According to PBEsol, the (110) surface of Li2MgTl [Fm-3m] (7.1 Å film) has a DOS near E$_F$ (about ±0.2 eV) of 0.371 states/eV per atom.
According to r2SCAN, a sheet of 3R-MoS2 [R3m] (2 layers) (remark: doubtful) has an IP of 5.6 eV. Experimentally, MoS2 (2H monolayer, P63/mmc) has an ionisation energy of 6.02 eV (monolayer, UPS).
According to PBE, a neutral indium antisite on the gallium site (site 2 of 2) in ordered In$_{0.75}$Ga$_{0.25}$N [Pm, No. 6] (32-atom cell) has an average outward displacement of the defect's nearest neighbors of 0.153 Å and a maximum host-atom displacement Δr$_{max}$ of 0.156 Å.
According to LDA+U, the (100) face of Na$_2$LiCo$_3$O$_6$ [C2/m, No. 12] (6.3 Å film) has an electron affinity (EA) of 2.8 eV.
According to PBEsol, C substituting for B in YRu3B2 [P6/mmm] (25% C) has a DOS near E$_F$ (about ±0.4 eV) of 0.597 states/eV per atom.
According to PET-MAD-S 1.6 (machine-learned potential), the (11$\bar{2}$0) face of WC-type NbN [P$\bar{6}$m2, No. 187] (5.9 Å film) has a surface energy γ of 3.2 J m⁻².
At the PW91 level, the (110) face of ordered SnS$_{1.5}$Se$_{0.5}$ [Imm2, No. 44] (10.5 Å film) shows an electron affinity (EA) of 5.1 eV.
At the PBE level, the (110) face of IrWO$_5$ [Amm2, No. 38] (6.8 Å film) shows a nearest-neighbor distance averaged over all atoms of 1.812 Å, a slab thickness d between the centres of the outermost atoms of 8.213 Å and a closest atom–atom distance of 1.714 Å.
According to SevenNet-l3i5 (machine-learned potential), ordered Zr$_{0.5}$Ti$_{0.5}$Ge$_{0.5}$Si$_{1.5}$ [C2, No. 5] has a polycrystalline shear modulus in the Voigt-Reuss-Hill approximation of 62.76 GPa, a Young's modulus (Voigt–Reuss–Hill average) of 158.8 GPa, a ν$_{VRH}$ of 0.265, a polycrystalline longitudinal sound velocity of 6.149 km/s, a polycrystalline shear wave velocity of 3.478 km/s and a Debye temperature derived from elastic moduli of 459.0 K.
At the PBEsol level, the (100) face of ordered Ge$_{0.5}$Si$_{0.5}$O$_2$ [Cmmm, No. 65] (9.1 Å film) shows an IP of 7.8 eV.
At the vdW-DF2 level, Sn$_3$PbS$_4$ [Pm$\bar{3}$m, No. 221] shows a polycrystalline longitudinal sound velocity of 3.960 km/s, a polycrystalline shear wave velocity of 2.279 km/s and a Debye temperature derived from elastic moduli of 245.2 K.
At the PBEsol level, CuPt-ordered GaAs$_{0.5}$Sb$_{0.5}$ [R3m, No. 160] shows a unit-cell edge length a of 4.168 Å and a lattice parameter c of 20.44 Å.
At the rVV10 level, Zr$_2$SnMoTe$_8$ [P2/m, No. 10] (remark: not the ground state) shows an average volume per atom of 31 Å3/atom.
At the HSE06@PBE level, a (110)-oriented slab of BP (about 10 Å thick, with As for the outermost P) shows an IP of 5.6 eV.
According to PET-OMAD-S (machine-learned potential), a nanosheet of Mo$_2$WS$_3$Te$_3$ (remark: doubtful: the cell and its end members may not have kept one structure) has a mixing energy relative to isostructural MoSTe and WSTe sheets of -2.094 meV atom⁻¹.
At the LDA (VWN) level, a palladium-on-platinum substitution in RuPt [P4/mmm, No. 123] (under -1.6% of biaxial strain in the (001) plane, 6.25% Pd) shows a DOS near E$_F$ (about ±0.4 eV) of 1.297 states/eV per atom.
According to TPSS, ScInO$_3$ [R32, No. 155] has a direction-averaged hole mass m$_h$ (harmonic mean) of 1.418 m₀.
According to PBEsol, a neutral Si-on-C antisite in Si7C [P-4m2] (32-atom cell) has a DOS near E$_F$ (about ±0.4 eV) of 0.088 states/eV per atom.
According to PBE+D3(BJ), a nanosheet of TiPBr [Pmmn, No. 59] (2 layers) has a DOS near E$_F$ (about ±0.2 eV) of 0.194 states/eV per atom.
At the r2SCAN level, the (0001) face of CoNi$_2$ [P$\bar{3}$m1, No. 164] (18.0 Å film) shows a net spin moment of 1.1 μB per atom.
At the PET-OMat-S (machine-learned potential) level, ordered Sn$_{0.5}$Si$_{0.4}$Ge$_{0.1}$ [R3m, No. 160] shows a polycrystalline shear modulus in the Voigt-Reuss-Hill approximation of 24.76 GPa, a Young's modulus (Voigt–Reuss–Hill average) of 63.18 GPa, an elastic tensor component C$_{11}$ of 76.45 GPa, an elastic tensor component C$_{12}$ of 27.75 GPa, an elastic tensor component C$_{13}$ of 29.75 GPa and an elastic tensor component C$_{33}$ of 98.12 GPa.
At the PET-OMAD-S (machine-learned potential) level, the (11-20) surface of HfVN2 [P-6m2] (8.9 Å film) shows a surface energy γ of 2.4 J m⁻².
At the PBEsol level, a neutral C interstitial in LuRu3C [Cmmm] (under +2.4% of biaxial strain in the (110) plane (on the ordered crystal's own axes), 30-atom cell, from the pure elements) shows a formation enthalpy of 0.1 eV.
At the PBE level, Pb2ZrTiO6 [P4/mmm] shows a formation energy of -2.4 eV per atom.
According to PBEsol, Sn2GeSi [P3m1] has a DOS near E$_F$ (about ±0.4 eV) of 0.274 states/eV per atom.
At the PBE level, the (100) face of LaRu$_2$P$_2$ [I4/mmm, No. 139] (8.1 Å film) shows a surface energy γ of 1.5 J m⁻².
At the PBEsol level, the (11$\bar{2}$0) face of BGaAlSb$_3$ [P3m1, No. 156] (8.3 Å film) shows an IP of 4.7 eV.
According to PBE, the (100) face of Al$_3$PAs$_2$ [I$\bar{4}$m2, No. 119] (6.0 Å film) has an IP of 5.4 eV.
According to PBE, the (10-10) surface of C14 ZrAl2 [P63/mmc] (9.2 Å film) has a nearest-neighbor distance averaged over all atoms of 2.749 Å, a slab thickness d between the centres of the outermost atoms of 8.084 Å and a closest atom–atom distance of 2.486 Å.
According to PBE, the (110) surface of BiTaO4 [I41/amd] (5.3 Å film) has an IP of 7.5 eV.
At the r2SCAN level, Cs4HfZrIBr11 [Cm] shows a calculated band gap of 2.8 eV.
At the PET-MAD-S 1.6 (machine-learned potential) level, the (10$\bar{1}$0) face of w-InN (12.4 Å film) shows a surface energy γ of 1.4 J m⁻².